Computed values

Calculations on MnNiAl2 [P4/mmm] with MACE-MPA-0 (machine-learned potential) yield a minimum optical phonon frequency ω_min at the Γ point (imaginary modes negative) of 149.0 cm-1.
With r2SCAN-L, we obtain for Sr2MgO2I2 [C2/m] (remark: doubtful: it includes the strain energy of another functional's geometry) a ΔHf of -2.41 eV per atom.
With CHGNet 0.3.0 (machine-learned potential), we obtain for Ba2Fe2OSe2Cl2 [I4/mmm] an elastic tensor component C44 of 16.74 GPa and a Hill-averaged Poisson ratio of 0.374.
Calculations on P [Cmme] with LDA (remark: doubtful: it relaxed to a cell whose proportions differ from the given one's by over 8%) yield a volume per atom of 16.2 Å³/atom. In the lab, P (Cmce) shows a volume of 19.03 Å³/atom (293 K, diffraction).
With LDA, we obtain for MnNiZn6 [I4/mmm] (external pressure of 3 GPa) a net spin moment of 0.00 μB per atom.
With PET-MAD-S 1.6 (machine-learned potential), we obtain for CsRbH2 [P4/mmm] a ΔHf of -0.21 eV per atom.
Calculations on CaFeOS [Cmc2_1] with PBEsol yield a net spin moment of 0.00 μB per atom.
Calculations on Au3TaSe4 [Imm2] with LDA (remark: doubtful: it includes the strain energy of another functional's geometry) yield a ΔHf of 0.12 eV per atom.
With PBEsol+SOC, we obtain for W2MoTiTe8 [P3m1] a DOS within ~0.4 eV of EF of 0.315 states/eV per atom.
Calculations on Sr2Au2PAs [P-6m2] with PBEsol+D3 yield a ΔHf of -0.96 eV per atom.
Calculations on ordered In0.5Al0.5Te [R-3m] with optB88-vdW yield a volume per atom of 30.2 Å³/atom.
With DD-r2SCANH, we obtain for C4H8N2O2Se [P-1] ((010) in-plane biaxial strain of -0.5%) a calculated E_gap of 4.89 eV.
With HSE06, we obtain for cadmium dolomite (MgCdC2O6) (uniaxial strain ε = -4.5% along [11-20]) (remark: doubtful) a hole effective mass mh* harmonically averaged over directions of 2.486 m_0.
Calculations on KBe2F5 [C2] with HSE06 yield a calculated minimum direct energy gap of 9.487 eV.
Calculations on SrPdFeAs2 [F222] (+2.4% uniaxial strain along [001]) with r²SCAN yield a volume per atom of 20.5 Å³/atom.
With MACE-MPA-0 (machine-learned potential), we obtain for MnAl6Ge2 [P-62m] (on the lattice of MnAl6Si2) an elastic tensor component C44 of 40.78 GPa, a Hill-averaged Poisson ratio of 0.376, a polycrystalline longitudinal elastic wave velocity vl of 5.951 km/s, a vt (polycrystal) of 2.650 km/s and a Debye temperature derived from elastic moduli of 361.2 K.
With PET-OMat-S (machine-learned potential), we obtain for Mg2Pt9Ir [P4/mmm] a minimum optical phonon frequency ω_min at the Γ point (imaginary modes negative) of 51.35 cm-1.
Calculations on YSi3 [Pm-3m] with HSE06 yield a calculated E_gap of 0.00 eV.
With HSE06, we obtain for CrTe2 [C2/m] (spins parallel) a largest single-site spin moment (m_max) of 3.159 μB.
With r²SCAN, we obtain for AlB2-type magnesium diboride a volume per atom of 9.5 Å³/atom. In experiments on MgB2 (P6/mmm), the volume is 9.68 Å³/atom (diffraction).
Calculations on YCl3 [Pmmn] with HSE06 yield a calculated E_gap of 5.15 eV.
With PBE+U, we obtain for Gd2Pt4Hg2As3 [I4_1/amd] a calculated Eg sampled on the k-grid (possibly larger than the full-zone gap, set to 0 when less than 0.1 eV) of 0.00 eV.
With WC, we obtain for Pd2Si5GeP4 [P1] a calculated E_gap of 0.00 eV.
Calculations on NaFeCr2O8 [C2/m] with HLE17 yield a net spin moment of 0.42 μB per atom.
Calculations on NbCu2CoAl2 [Pmma] with r²SCAN yield a volume per atom of 13.0 Å³/atom.
Calculations on BeCu2TiTe4 [I-4] with PBEsol yield a calculated E_gap of 0.39 eV.
Calculations on ordered Ti0.5Hf0.5Mn2 [P-3m1] with PBEsol yield a ΔHf of -0.31 eV per atom.
With PET-OMat-S (machine-learned potential), we obtain for BaPt3B [P4mm] a volume per atom of 18.0 Å³/atom.
With SevenNet-0 (machine-learned potential), we obtain for BaCu2O3 [Cmmm] a minimum optical phonon frequency ω_min at the Γ point (imaginary modes negative) of 104.1 cm-1.
With OFR2, we obtain for Ag3AlS4 [I-42m] (remark: doubtful: it includes the strain energy of another functional's geometry) a ΔHf of -0.37 eV per atom.
Calculations on Pt4In3Sn [I4/mmm] with PBEsol (remark: without LO-TO splitting) yield a highest-frequency Γ mode without LO–TO splitting of 171 cm-1.
With MACE-MPA-0 (machine-learned potential), we obtain for CoAl2 [Fm-3m] a bulk modulus B of 109 GPa.